Formula & Symmetry & Case & Functional & Remark & Result & measured \\
\hline
Ag₂CuO₃ & No. 15 & ε_[100] = +4.5%, uniaxial & LDA & - & calculated VBM–CBM gap 0.00 eV & - \\
willemite-II Si3N4 & I-43d & - & PET-MAD-S 1.6 (machine-learned potential) & - & atomic volume 9.6 Å³ per atom & Si3N4 (P63/m): volume 10.39 Å³/atom (200 K, diffraction) \\
L11 CoPt & R-3m & - & EAM (force field) & - & atomic volume 12.9 Å³ per atom & CoPt (P4/mmm): volume 13.34 Å³/atom (diffraction) \\
GeSe & - & two-dimensional crystal, uniaxial strain ε_xx = +1.6%, x ∥ shortest lattice vector & WC & - & valence band maximum below the vacuum level 4.44 eV & - \\
GeSi2C2Sn & Cm & -3% uniaxial strain along [001] & GGA-PBEsol & - & DOS within ~0.2 eV of E_F 0.080 states/eV per atom; total energy per atom referenced to zero strain 5.781 meV atom⁻¹; σ_uniaxial (tensile > 0) -4.027 GPa & - \\
BaB₆ & No. 221 & under biaxial strain of -1.5% in the (111) plane & AM05 & - & total energy per atom referenced to zero strain 5.298 meV atom⁻¹; average in-plane stress (σ_xx + σ_yy)/2 (tensile > 0) -5.138 GPa & - \\
HfNb₃N₄ & No. 25 & under biaxial strain of +0.75% in the (010) plane & GGA-PBEsol & - & DOS within ~0.2 eV of E_F 0.351 states/eV per atom; total energy per atom referenced to zero strain 2.386 meV atom⁻¹; average in-plane stress (σ_xx + σ_yy)/2 (tensile > 0) 5.084 GPa & - \\
MgTa₂O₆ & No. 136 & - & GLLB-SC & - & reciprocal of the direction-averaged inverse hole effective mass 2.004 m₀ & - \\
ZrN & P63/mmc & - & GGA-PBEsol & - & atomic volume 12.3 Å³ per atom & ZrN (Fm-3m): volume 11.99 Å³/atom (diffraction) \\
ordered NaTa₀.₅Nb₀.₅O₃ & No. 25 & at 9 gigapascals & r²SCAN & - & length of lattice vector a 3.883 Å; unit-cell edge length b 7.765 Å; cell length c 3.926 Å; crystallographic density D_x 5.833 g cm⁻³; mean distance to the closest neighbouring atom 2.042 Å; shortest bond length from O to its first coordination sphere 1.849 Å & - \\
CaSnSe₂ & No. 166 & - & GGA-PBE & - & crystallographic density D_x 4.763 g cm⁻³; mean distance to the closest neighbouring atom 3.006 Å; length of lattice vector a 4.259 Å; cell length c 21.09 Å; Ca-site bond length averaged over the 6 nearest neighbours 2.989 Å & - \\
BP & No. 194 & - & GGA-PBEsol & - & DOS within ~0.2 eV of E_F 0.263 states/eV per atom; average v_F 10.47 10⁵ m/s; ΔE relative to the ZB phase 1114 meV atom⁻¹ & - \\
Zn₂ScAl₃O₈ & No. 166 & - & WC & - & CBM effective mass 0.35 m₀ & - \\
CuAlO₂ & No. 123 & - & r²SCAN & - & DOS within ~0.2 eV of E_F 0.187 states/eV per atom; average v_F 1.787 10⁵ m/s & - \\
SnGe₂S₃ & No. 156 & - & GGA-PBEsol & doubtful: the gap is so narrow that the bands may be inverted & reciprocal of the direction-averaged inverse hole effective mass 0.115 m₀ & - \\
As₂Pd & No. 139 & - & PBE+D3(BJ) & - & DOS within ~0.2 eV of E_F 0.410 states/eV per atom; average v_F 7.920 10⁵ m/s & - \\